crystal & space group & method & average volume per atom [Å^3/atom] & experiment \\
\hline
trigonal CaGaGeH & #156 & PW91 & 18.0 & volume = 17.90 Å³/atom (diffraction) \\
monoclinic InAl4GaN6 & #8 & GGA-PBEsol & 11.4 & - \\